Simulation summary

GeAs4Se8 (space group F-43m), (110) face | r²SCAN+rVV10 (remark: perhaps lowered by a distortion) | surface formation energy 0.26 J/m2
ordered Zr0.25Ti0.75N (space group Pm-3m) | r²SCAN+rVV10 | atomic volume 10.2 Å3/atom
BeMgSe2 (space group I-42d), Li_Be | the study of a defect (r²SCAN, against HSE06's band edges, with one trapped carrier's self-interaction removed) | ΔEf of the defect at midgap under optimal growth conditions for its formation -0.03 eV
omega-phase Zr | r2SCAN meta-GGA | B0 97 GPa [experiment: bulk modulus = 104 GPa (ultrasonic interferometry at 6.9-10.9 GPa)]
Sc3InO2 (space group Pmmn), (012) surface | r2SCAN meta-GGA | surface formation energy 1.21 J/m2
Ca2IrSn2 (space group C2/m), neutral Ca vacancy | r2SCAN meta-GGA | M_tot(with vacancy) − M_tot(pristine) 0.00 μB
W12TaSc7O48 (space group P1) | r2SCAN meta-GGA (remark: the magnetic order is undecided) | maximum atomic magnetic moment μ_max 0.42 μB | magnetization 0.02 T
Pt4Tm5 (space group Pnma) | r2SCAN meta-GGA | atomic volume 21.8 Å3/atom
SnCdTl2Te4 (space group I-42m), (110) face | r²SCAN+rVV10 (remark: may be polar) | surface formation energy 0.55 J/m2
B2 RhY, (110) face | r2SCAN meta-GGA (remark: on (110), next to Rh and Y) | r2SCAN dissociative adsorption energy of H2 (adjacent fragments) -1.83 eV
InZr6N4 (space group Cmcm) | r2SCAN meta-GGA | magnetic moment 0.00 μB/atom
monoclinic CuO | r²SCAN+U | B0 112 GPa